Computed values

With r²SCAN+U, we obtain for Ce1 Co3 F12 Na2 (space group R-3m, no. 166) an E above hull of 176 meV atom⁻¹ and a mass per unit volume of 3.43 g/cm^3.

With r²SCAN+rVV10, we obtain for C12H26S2 (space group P-1, no. 2) a V/N of 7.9 A^3/atom. Experimentally, C12H26S2 (P-1) has a volume of 8.85 Å³/atom (296 K, diffraction).